Computed values

Within PW91, Hg5S3Se2 [R3m] (+1% biaxial strain in the (0001) plane) is found to have a volume of 28.8 Å³/atom.

Mo₃P [I4̄2m] ((001) in-plane biaxial strain of -1.2%) was studied in r²SCAN, where its volume equals 14.3 Å³/atom. Experimentally, unstrained Mo3P (I-42m) has a volume of 14.46 Å³/atom (173 K, diffraction).

SiO₂ [Pccn] ((100) in-plane biaxial strain of +0.8%) was studied in GGA-PBEsol, where its volume equals 13.9 Å³/atom. In experiments on unstrained SiO2 (P3221), the volume is 12.55 Å³/atom (diffraction).

ordered In₀.₅Ga₀.₅S₀.₅Te₀.₅ [Pmn2₁] (ε_[100] = -1.5%, uniaxial) was studied in GGA-PBEsol, where its lattice constant a equals 4.015 Å, its lattice constant b equals 10.64 Å, its lattice constant c equals 4.680 Å, its density equals 5.717 g/cm³, its mean distance to the nearest neighbour equals 2.591 Å and its shortest distance from Te to its first shell of neighbours equals 2.667 Å.

Cs₂SnI₆ [Fm3̄m] (ε_[111] = -1.5%, uniaxial) was studied in GGA-PBE, where its energy relative to the unstrained cell equals 0.410 meV/atom and its uniaxial stress, positive in tension equals -0.177 GPa.

bct Sn [I4/mmm] was studied in SCAN, where its density of states within about 0.2 eV of the Fermi level equals 0.509 states/eV per atom and its mean Fermi velocity equals 15.75 10⁵ m/s.

ordered In₀.₅Ga₀.₂₅Al₀.₂₅P [P3m1] (same cell size and shape as In₂GaAlAs₄) was studied in PET-OMat-S (machine-learned potential), where its shear modulus (Hill average) equals 33.69 GPa, its Young's modulus (Hill average) equals 76.89 GPa, its elastic constant C11 equals 82.17 GPa, its elastic constant C12 equals 15.74 GPa, its elastic constant C13 equals 7.89 GPa and its elastic constant C33 equals 94.21 GPa.

Within LDA, NaLuS₂ [R3̄m] is found to have a calculated band gap of 2.04 eV.